Si2N2O [Cmc21], +3% uniaxial strain along [010], other dimensions held
functional: PBE
remark: without LO-TO splitting
highest-frequency Γ mode without LO–TO splitting: 1030 1/cm

Co3NiGe2 (cobalt nickel germanide) [#6], shear strain of +1.5% between the [100] and [010] directions
functional: vdW-DF-cx
density of states within about 0.4 eV of the Fermi energy: 0.996 states/eV per atom
degree of spin polarisation around EF: -16.95 %
largest on-site spin moment: 0.504 μB

Ge2InSbTe5 [#156], +0.5% [11-20] uniaxial strain
functional: rev-vdW-DF2
cell volume per atom: 29.9 A^3/atom

alpha-quartz BeF2 [P3121], -0.75% biaxial strain in the (0001) plane
functional: PBEsol
out-of-plane strain normal to (0001): 0.096 %

tin selenide, two-dimensional crystal
functional: HSE06
remark: doubtful: the k-points may have missed a band edge, or a crossing of bands
calculated Eg: 1.17 eV

Ir-Ag-Cu-Al compound Ir2AgCuAl12 [#156]
functional: WC
remark: doubtful: it includes the strain energy of another functional's geometry
enthalpy of formation: -0.27 eV atom⁻¹

TaNb2N3 (tantalum niobium nitride) [#187]
functional: MACE-MPA-0 (machine-learned potential)
cell volume per atom: 10.9 A^3/atom

ordered Al0.25In0.75As [#215]
functional: PBE
enthalpy of formation: -0.29 eV atom⁻¹

ordered Sn0.25Ge0.75O2 [#71], -0.8% [010] uniaxial strain
functional: HSE06@PBE
calculated min. direct gap: 3.057 eV

Hf2ZrSSe5 [P3m1]
functional: vdW-DF-C09
cell volume per atom: 24.2 A^3/atom

CsCl-type cesium auride
functional: PBE+D4
cell volume per atom: 40.1 A^3/atom
expt.: volume 38.60 Å³/atom (293 K, diffraction)

Hf3VC4 (hafnium vanadium carbide) [#221]
functional: r²SCAN
density of states within about 0.2 eV of the Fermi energy: 0.298 states/eV per atom
polycrystalline shear modulus in the Voigt-Reuss-Hill approximation: 196.4 GPa
Hill-averaged Young's modulus: 470.2 GPa
elastic constant C11: 538.0 GPa
elastic constant C12: 119.2 GPa
elastic constant C44: 188.2 GPa

T1-phase sodium niobate [#63]
functional: PBE
relative energy E_rel (reference: R3c structure): 11.19 meV/atom

HfSSe [#12], shear strain of +3.6% between the [010] and [100] directions
functional: PBE+D3(BJ)
remark: without LO-TO splitting
highest-frequency Γ mode without LO–TO splitting: 309 1/cm

Zr2N (zirconium nitride) [#136]
functional: PBEsol
density of states within about 0.2 eV of the Fermi energy: 0.512 states/eV per atom

Sb4SeTe5 [Cm]
functional: rVV10
lattice parameter a: 15.70 angstrom
length of lattice vector b: 4.292 angstrom
c-axis lattice parameter: 9.917 angstrom
crystal density: 6.005 g/cm^3
mean NN distance: 2.883 angstrom
β (conventional cell): 94.63 °

Ru-Ir compound Ru4Ir [#8], -3% [010] uniaxial strain
functional: PBEsol
density of states within about 0.2 eV of the Fermi energy: 0.780 states/eV per atom
E_strain: 23.38 meV/atom
uniaxial stress (tension positive): -18.95 GPa

NbWV2S8 [P-6m2], spins alternating (0001) planes
functional: PBE+D3(BJ)
density of states within about 0.4 eV of the Fermi energy: 0.418 states/eV per atom
largest on-site spin moment: 0.786 μB
total energy referenced to the ferromagnetically initialised calculation: 1.25 meV per V atom

Al3As2Sb [P3m1]
functional: PBE
enthalpy of formation: -0.35 eV atom⁻¹

zincblende gallium arsenide [#216]
functional: r²SCAN
lattice parameter a: 5.668 angstrom
crystal density: 5.277 g/cm^3
mean NN distance: 2.454 angstrom
expt.: a = 5.65 Å (zincblende, 298 K), density 5307 kg/m³ (cubic, single crystal)

InPd2BiSb2 (indium palladium bismuth antimonide) [#160]
functional: PET-OMat-S (machine-learned potential)
polycrystalline shear modulus in the Voigt-Reuss-Hill approximation: 14.79 GPa
Hill-averaged Young's modulus: 41.72 GPa
elastic constant C11: 97.76 GPa
elastic constant C12: 68.56 GPa
elastic constant C13: 67.82 GPa
elastic constant C33: 94.48 GPa

ordered Cd0.5Zn0.5S0.75Se0.25 [#156]
functional: PBE
remark: doubtful: it includes the strain energy of another functional's geometry
enthalpy of formation: -0.66 eV atom⁻¹

rubidium graphite [#191], ε_biax = -1% in the (0001) plane
functional: PBE
cell volume per atom: 13.8 A^3/atom

Sr3SiSe [#156], pressurized to 2 GPa
functional: PBE+D3(BJ)
calculated min. direct gap: 0.519 eV